DFT results

Task: estimate the GW (G₀W₀@PBE) result for GaAlN2 in P3m1, no. 156 (P3m1 order with 50% unlike pairs).
Answer: calculated electronic band gap 4.1 eV

Q: What does DFT-PBE give for cubic CsPbF3?
A: The calculated electronic band gap is 3.0 eV.

Q: What does GW (G₀W₀@PBE) give for WMoS4 in P-6m2, no. 187 (-2% biaxial strain in the (0001) plane)?
A: The calculated electronic band gap is 1.3 eV.
When unstrained WMoS4 (alloy, P63/mmc) is measured, the band gap is 1.4 eV (photoluminescence at ambient conditions).

Q: What does DFT-PBEsol give for Te3O5Se4 in Amm2 (on the lattice of W3O5Se4)?
A: The calculated electronic band gap is 0.0 eV.

Q: What does PBEsol+SOC give for MgScSe2I in I-4m2, no. 119 (+1.5% shear strain between [001] and [100])?
A: The calculated electronic band gap is 1.6 eV.

Q: What does HSE06@PBE give for Al3InN4 in Cm, no. 8?
A: The calculated electronic band gap is 3.5 eV.

Task: estimate the PBE0 result for HfZr3O8 in Pmmm, no. 47.
Answer: calculated electronic band gap 5.7 eV

Q: What does hybrid DFT (HSE06) give for MnO in P42/mmc (remark: not the ground state)?
A: The calculated electronic band gap is 0.0 eV.
Experimentally, MnO (Fm-3m) has a band gap of 3.7 eV.